DFT results

crystal; space group; system; experiment; method; remark; result
SrZrO3 (strontium zirconium oxide); Imma; -; SrZrO3 (Pnma): volume = 13.79 Å³/atom (diffraction); vdW-DF-cx; -; volume per atom 13.9 A^3/atom
Mg-La-Zn compound Mg3La2Zn3; R3m; -; -; PBEsol; -; ΔE_f -0.25 eV/atom
Hf4TiV2N7 (hafnium titanium vanadium nitride); R3m; Nb_Hf center (site 4 of 4), 25% Nb substitution; -; PBEsol; "not the ground state; doubtful"; "cell length a 3.075 Å; lattice parameter c 52.06 Å; ⟨d⟩ from the doped site to its 6 NNs 2.207 Å; change in cell volume per atom -1.352 %"
CNb2Si; P63/mmc; -; -; PBEsol; -; ΔE_f -0.65 eV/atom